Calculated properties

DFT (PBE) predicts that ordered Ge1.5Si1.5N4 (space group Pm, No. 6) (+1% uniaxial strain along [001]) has a maximum distance from N to its first-shell neighbors of 1.873 angstrom and an average transverse strain of -0.285 %.

DFT (PBE) gives C1 Si1 Zr2 (space group R-3m, No. 166) a D_calc of 5.697 g/cm3, a mean nearest-neighbour distance of 2.447 angstrom, an a of 3.344 angstrom, a unit cell dimension c of 20.09 angstrom and an average Zr-site bond length (3 nearest neighbors) of 2.321 angstrom.

revTPSS predicts that Al1 B1 Sb2 (space group Pmma, No. 51) has a computed band gap of 0.00 eV.

DFT (PBE) predicts that C2 Si1 Ta1 (space group P3m1, No. 156) (remark: doubtful: it includes the strain energy of another functional's geometry) has an E_f of -0.03 eV/atom.

DFT (PBE) predicts that Al2 Ti1 (space group Cmmm, No. 65) (-2.4% biaxial strain in the (001) plane) has a computed band gap of 0.00 eV.

DFT (PBEsol) predicts that S2 W1 (space group Fd-3m, No. 227) has a D_calc of 8.175 g/cm3, a mean nearest-neighbour distance of 2.413 angstrom, an a of 9.306 angstrom and an average W-site bond length (6 nearest neighbors) of 2.413 angstrom. When S2 W1 (molybdenite, P63/mmc) is measured, the density is 7.7325 g/cm³ (299 K, X-ray diffraction).

DFT (PBEsol) predicts that ordered Hf0.5Zr0.5N (space group P3m1, No. 156) (at 3 GPa) has an electronic density of states near the Fermi level (within about 0.4 eV) of 0.251 states/eV per atom.

PET-MAD-S 1.6 (machine-learned potential) gives La1 N2 O1 Ta1 (space group Fmmm, No. 69) (+1% uniaxial strain along [010]) a V/N of 13.2 Å³ per atom.

DFT (PBEsol) predicts that Sb3N5 (space group Cmcm) (+1.2% uniaxial strain along [001]) (remark: doubtful: the gap is so narrow that the bands may be inverted) has an electron effective mass of 0.09 m_e.

vdW-DF-C09 gives Mn1 S3 Sb1 (space group R-3, No. 148) (-2.4% biaxial strain in the (0001) plane) a net magnetic moment μ of 0.00 Bohr magnetons per atom.

DFT (PBE) gives C1 Rh3 Y1 (space group Pm-3m, No. 221) (-1.5% uniaxial strain along [111]) a strain energy of 2.160 meV/atom and a uniaxial stress (tension positive) of -3.155 GPa.

DFT (PBEsol) predicts that GeSiN2O (space group Cc) has an electron effective mass of 0.42 m_e.

r2SCAN meta-GGA gives an ultrathin sheet of Mo1 Se3 Ta1 Te1 a mean nearest-neighbour distance of 2.586 angstrom, a height difference Δz between the highest and lowest atoms of 3.523 angstrom, an a of 3.465 angstrom, a b of 6.008 angstrom and an average Ta-site bond length (6 nearest neighbors) of 2.619 angstrom.

DFT (PBE) gives Ga2Al3As5 (space group I-4m2) (remark: doubtful) an εs of 13.6.

PET-MAD-S 1.6 (machine-learned potential) predicts that Al1 Nb1 O6 Pb2 (space group Pmm2, No. 25) has a V/N of 12.3 Å³ per atom.

rev-vdW-DF2 gives Ge2SSe (space group Pmc21) a computed smallest direct gap of 1.106 eV. Experiment gives Ge2SSe (alloy, Pnma) a smallest direct gap of 1.38 eV (polarised absorption and photoreflectance).

DFT (PBE) gives TiV (space group Pmmn) (remark: doubtful) a mean Fermi speed of 2.512 10⁵ m/s.

MACE-MPA-0+D3(BJ) (machine-learned potential) gives ordered Hf0.25Ti0.75O2 (space group C222, No. 21) (+4.5% biaxial strain in the (010) plane, other dimensions held) a strain energy of 62.06 meV/atom and a direction-averaged in-plane stress σip (positive for tension) of 15.89 GPa.

DFT (PBE) gives Al1 In1 N3 Y1 (space group P-3m1, No. 164) (P-3m1 order with 33% unlike pairs) a direction-averaged optical dielectric constant of 8.465 and a polarization-averaged long-wavelength refractive index of 2.909.

vdW-DF-cx gives Si2 V1 Zr1 (space group Immm, No. 71) (remark: without LO-TO splitting) a maximum zone-center phonon frequency (no LO-TO splitting) of 377 cm-1.

PET-OMAD-S (machine-learned potential) predicts that C4 Ge3 Pb7 (space group R3m, No. 160) (at 3 GPa) has a V/N of 21.9 Å³ per atom.

AM05 predicts that cubic BaPbO3 (space group Pm-3m) has a V/N of 15.6 Å³ per atom. Experiment gives BaPbO3 (C2/m) a volume of 15.47 Å³/atom (diffraction).

r2SCAN meta-GGA predicts that Ga3 Y1 (space group Pm-3m, No. 221) has a bulk modulus B of 73 GPa.

GW (G0W0 from PBE) predicts that Mg3 Se1 Te2 (space group P3m1, No. 156) (+0.5% biaxial strain in the (0001) plane) has a computed band gap of 3.10 eV.

r2SCAN meta-GGA predicts that C1 Cu6 Se1 (space group P-6m2, No. 187) (remark: doubtful: it includes the strain energy of another functional's geometry) has an E_f of 0.54 eV/atom.

SevenNet-l3i5 (machine-learned potential) predicts that K1 La1 O6 Zr2 (space group Imm2, No. 44) has a V/N of 14.4 Å³ per atom.

GFN1-xTB (tight binding) gives Al1 B3 N4 (space group Pmm2, No. 25) (at 4.5 GPa) (remark: doubtful) a mh* (harmonic average over directions) of 1.965 m_e.

PBE+D3(BJ) gives Hf3TiS3Se5 (space group P3m1) an E_f of -1.41 eV/atom.

PET-OMat-S+D3(BJ) (machine-learned potential) gives ordered MoSe1.25Te0.75 (space group P3m1, No. 156) a V/N of 21.3 Å³ per atom.

DFT (PBE) gives an ultrathin sheet of ordered Hf0.75Zr0.25Se2 (+6% uniaxial strain along a shortest lattice vector) an electron affinity (EA) of 4.99 eV.

DFT (PBEsol) gives B2 TiOs (space group Pm-3m) an electronic density of states near the Fermi level (within about 0.2 eV) of 0.197 states/eV per atom, a mean Fermi speed of 7.504 10⁵ m/s, a shear modulus (VRH average) of 142.8 GPa, a VRH Young's modulus of 364.2 GPa, an elastic constant C11 of 500.1 GPa and an elastic constant C12 of 155.5 GPa.

PET-OMat-S (machine-learned potential) gives B1 Ni6 Si2 (space group P-62m, No. 189) an E_f of -0.48 eV/atom.